Computed values

Q: What does r²SCAN+rVV10 give for GeSiSe₄ (P2₁, No. 4)?
A: The V/N is 27 Å³/atom.

Task: estimate the r2SCAN meta-GGA result for Ca2SiAs4S10 (P-1) (no spin).
Answer: V/N 25 Å³/atom

Task: estimate the r2SCAN meta-GGA result for Sr2Co2ScN3 (Cmcm).
Answer: V/N 17 Å³/atom

Q: What does r²SCAN+rVV10 give for AlAsO₄ (aluminum arsenate) (I-4, No. 82)?
A: The V/N is 16 Å³/atom.
In experiments on it, the volume is 13.29 Å³/atom (diffraction).

Q: What does r2SCAN meta-GGA give for Y₃N (P-3m1, No. 164)?
A: The V/N is 24 Å³/atom.

Q: What does r2SCAN meta-GGA give for CaSc2Ni (Pmc21)?
A: The V/N is 25 Å³/atom.

Q: What does r²SCAN+U give for InMn₃F₉ (Cm, No. 8)?
A: The V/N is 17 Å³/atom.

Task: estimate the r2SCAN meta-GGA result for FeSc₄Si (I422, No. 97).
Answer: V/N 20 Å³/atom

Q: What does r²SCAN+rVV10 give for MoSnAu₂S₆ (P1, No. 1)?
A: The V/N is 23 Å³/atom.

Q: What does r2SCAN meta-GGA give for InAuCaO₄ (C2/c, No. 15)?
A: The V/N is 14 Å³/atom.

Task: estimate the r²SCAN+rVV10 result for Rh₂Mn₂S₅ (Pca2₁, No. 29).
Answer: V/N 18 Å³/atom

Q: What does r2SCAN meta-GGA give for TaB6 (P3m1)?
A: The V/N is 9 Å³/atom.

Task: estimate the HSE06 hybrid DFT result for WRh₂O₆ (P4₂/mnm, No. 136).
Answer: V/N 11 Å³/atom

Q: What does r2SCAN meta-GGA give for TiCN2 (R-3m)?
A: The V/N is 10 Å³/atom.

Task: estimate the r2SCAN meta-GGA result for Zn₂NiMnGe₂ (P-4m2, No. 115).
Answer: V/N 15 Å³/atom

Task: estimate the r²SCAN+rVV10 result for GeSe₃ (P2₁/c, No. 14).
Answer: V/N 28 Å³/atom